DFT results

We ran r2SCAN+D4 on SbBr3 (Pnma) and found that its volume is 34.7 Å^3/atom. Experimentally, SbBr3 (Pnma) has a volume of 34.31 Å³/atom (diffraction).
We ran r2SCAN+rVV10 on CaZn2As2 (calcium zinc arsenide) (P-3m1) and found that its theoretical density is 5.19 g/cm^3, its decomposition energy (negative if stable) is -96 meV per atom and its energy of cohesion is 3.14 eV per atom. As measured, it has a density of 5.06 g/cm³ (CaAl2Si2 type, X-ray density, X-ray diffraction).
When intermetallic LiPdZnIn (F-43m) is calculated with r2SCAN, the volume is 15.7 Å^3/atom.
We ran r2SCAN+D4 on HgNbO3 (mercury niobium oxide) (P-31m) and found that its volume is 18.1 Å^3/atom.
We ran r2SCAN on BaBiS2I (P212121) and found that its calculated bandgap is 2.14 eV.
We ran r2SCAN, of the electrons alone, at long wavelengths on ScTaS4 (scandium tantalum sulfide) (P2/m) and found that its refraction index is 3.149 and its birefringence magnitude is 1.432.
We ran r2SCAN+rVV10 with independent particles and r2SCAN+rVV10's gap on hexagonal K3Sb and found that its high-frequency dielectric constant ε_∞ in the independent-particle approximation is 6.71 and its polarization anisotropy of the absorption onset is 0.10 eV.
We ran r2SCAN+rVV10 on antiperovskite K3OBr and found that its largest principal effective mass of holes is 1.83 m₀, its energy separation between the highest and second-highest valence bands at the VBM k-point is 0.00 eV, its minimum CB to CB+1 separation ΔE_min around the CBM is 1.53 eV, its minimum VB1–VB2 splitting over states near the VBM is 0.00 eV, its splitting between the spin-up and spin-down conduction band minima is 0.00 eV and its energy separation between the VBM and the opposite-spin valence band edge is 0.00 eV.
We ran DD-r2SCANH with spin-orbit coupling on BaAg2SiS4 (I-42m) and found that its energy by which the lowest direct gap exceeds the band gap with the DD-r2SCANH functional is 0.44 eV.
We ran r2SCAN+rVV10 on Ba2ZnF6 (barium zinc fluoride) (I4/mmm) and found that its pressure dependence of the mean index of refraction d⟨n⟩/dP is 4.96 10⁻³ per GPa, its maximum stress-optic coefficient is 1.3 per TPa, its maximum M_2 (longitudinal acoustic mode) is 1.83 10⁻¹⁵ s³/kg and its maximum n⁷p²/(ρv) for Brillouin scattering is 44.2 10⁻⁹ m² s/kg.
When Rb2Au3 (Immm) is calculated with r2SCAN+rVV10, the theoretical density is 8.95 g/cm^3, the decomposition energy (negative if stable) is -31 meV per atom, the energy of cohesion is 2.91 eV per atom and the total density of states (TDOS) at E_F is 0.19 per eV per atom.
When TlPbF3 (thallium lead fluoride) (R3c) is calculated with r2SCAN, the total magnetic moment per atom is 0.00 μ_B/atom.
When RbSbB6O12 (R-3c) is calculated with r2SCAN+rVV10, the calculated bandgap is 5.41 eV.
When VSbO5 (P21/m) is calculated with r2SCAN+rVV10, the volume is 11.6 Å^3/atom.
We ran PBEsol on Zr4CuGe (zirconium copper germanide) (I422) and found that its ω_ln is 14.3 meV, its London magnetic penetration depth of the defect-free crystal is 83 nm, its clean-limit coherence length is 50 nm, its relative spread of the superconducting gap Δ_k across the Fermi surface is 36 % and its product λ⟨ω²⟩ of EPC constant and mean square phonon frequency is 184 meV².
When YRe2 (Fd-3m) is calculated with r2SCAN, the volume is 18.6 Å^3/atom.
When LaIBr2 (Cmcm) is calculated with r2SCAN+rVV10, the total magnetic moment per atom is 0.00 μ_B/atom.
When AgCu2VTe4 (silver copper vanadium telluride) (P-42m) is calculated with r2SCAN+rVV10 (remark: without LO-TO splitting), the maximum zone-center phonon frequency (no LO-TO splitting) is 285 cm^-1.
We ran r2SCAN on BaTaNbO6 (barium tantalum niobium oxide) (Pmc21) and found that its total magnetic moment per atom is 0.00 μ_B/atom.
We ran r2SCAN on HgAlF4 (mercury aluminum fluoride) (P-1) and found that its total magnetic moment per atom is 0.00 μ_B/atom.
When Cs2LiInF6 (Fm-3m) is calculated with DD-r2SCANH with spin-orbit coupling, the energy by which the lowest direct gap exceeds the band gap with the DD-r2SCANH functional is 0.00 eV.
When intermetallic YPd3Pt2 (P6/mmm) is calculated with PBE, the total magnetic moment per atom is 0.00 μ_B/atom.
We ran r2SCAN on Ni11P5 (P1) and found that its total magnetic moment per atom is 0.00 μ_B/atom.
We ran r2SCAN on intermetallic LiCu5Al3 (P-62m) and found that its volume is 12.6 Å^3/atom.